Calculated properties

1. InAl2PAs2 [I-4m2], at 2 GPa: PBEsol (remark: doubtful) ε(0) 12.4
2. hexagonal Ru₄GeSi [No. 187]: r²SCAN density of states N(E) averaged over approximately E_F ± 0.2 eV 0.890 states/eV per atom, spin polarisation of the electronic states near the Fermi level -48.76 %, maximum atom-resolved spin moment 1.076 μB
3. GaN [P63/mmc], started as NiAs type: PBE (remark: without LO-TO splitting) maximum zone-center phonon frequency (no LO-TO splitting) 571 cm⁻¹ [observed: GaN (F-43m): highest zone-centre phonon 552 cm⁻¹]
4. monoclinic Cd₆SeTe₅ [No. 8]: PBE+D3 (remark: doubtful: it includes the strain energy of another functional's geometry) formation enthalpy -0.44 eV atom⁻¹
5. orthorhombic nickel monogermanide, -0.8% [100] uniaxial strain: PBE computed energy gap 0.00 eV
6. wurtzite gallium monoarsenide: LDA G_H 45.30 GPa, E_Hill 112.9 GPa, elastic modulus C11 141.0 GPa, elastic modulus C12 48.25 GPa, elastic modulus C13 31.22 GPa [observed: GaAs (F-43m): Young's modulus 117 GPa; GaAs (phase not stated): shear modulus 46.6 GPa (isotropic average)]
7. PbSrZr2O6 [I-42m]: PBE formation enthalpy -2.87 eV atom⁻¹
8. monoclinic ZrTiO₄ (zirconium titanate) [No. 12], -0.5% (001) biaxial strain: PBEsol electron effective mass 0.74 m0
9. tetragonal Ca₃MnReS₇ [No. 107]: PBEsol formation enthalpy -1.02 eV atom⁻¹
10. trigonal W₄S₃Se₅ [No. 156], ordered, space group P3m1, 30% unlike pairs: PBE+D3(BJ) computed energy gap 0.71 eV
11. trigonal YAlB₂N₄ [No. 156]: HSE06@PBE computed E_g^dir 2.507 eV
12. cubic CaMg₄Sc [No. 216], in the CaMg₄Y lattice: PBEsol density of states N(E) averaged over approximately E_F ± 0.2 eV 0.867 states/eV per atom
13. tetragonal barium iron arsenide, +1.6% [001] uniaxial strain: PBEsol cell length a 3.881 Å, lattice parameter c 12.55 Å, mass per unit volume 7.007 g/cm3, average distance from each atom to its closest neighbor 2.501 Å, d_min(Ba–first shell) 3.352 Å, first-shell Ba bond distance (max.) 4.351 Å [observed: unstrained BaFe2As2 (I4/mmm): a = 3.961, c = 13.02 Å (293 K, diffraction)]
14. trigonal TiSnSe₄ [No. 156], at 1.5 GPa: r²SCAN computed energy gap 0.00 eV
15. monoclinic HfPtSe₄ [No. 10], +1.5% [001] uniaxial strain: HSE03 computed E_g^dir 1.042 eV
16. trigonal W₂MoCrN₄ [No. 164], -1% [0001] uniaxial strain: r²SCAN (remark: doubtful) mean atomic volume 9.6 Å^3/atom
17. rhombohedral BNbC₂ [No. 160]: MACE-MPA-0 (machine-learned potential) (remark: doubtful: it relaxed to a cell whose proportions differ from the given one's by over 8%) mean atomic volume 9.8 Å^3/atom
18. 14H-carborundum, +0.8% [11̄00] uniaxial strain: r²SCAN electron effective mass 0.45 m0 [observed: unstrained SiC (6H, P63mc): electron mass 0.61 m_e]
19. CoAgAl2 [P4/mmm], -3% biaxial strain in the (001) plane, other dimensions held: PBEsol average distance from each atom to its closest neighbor 2.495 Å, d_min(Co–first shell) 2.406 Å, first-shell Co bond distance (max.) 2.406 Å
20. rhombohedral Cd₂AsI [No. 160]: r²SCAN formation enthalpy -0.40 eV atom⁻¹
21. orthorhombic InGa₂As₃ [No. 20]: r²SCAN computed E_g^dir 0.575 eV
22. arsenopyrite iron arsenide sulfide, -1% (100) biaxial strain: PBE (remark: doubtful: the k-points may have missed a band edge, or a crossing of bands) hole effective mass (harmonic mean over directions) 0.933 m0
23. AgGaTe2 [I-42d]: r²SCAN computed E_g^dir 0.747 eV [observed: band gap 1.32 eV]
24. rhombohedral MgSnN₂ (magnesium tin nitride) [No. 160]: PBEsol frequency of the lowest Γ-point optical mode (negative values denote imaginary frequencies) 118.8 cm⁻¹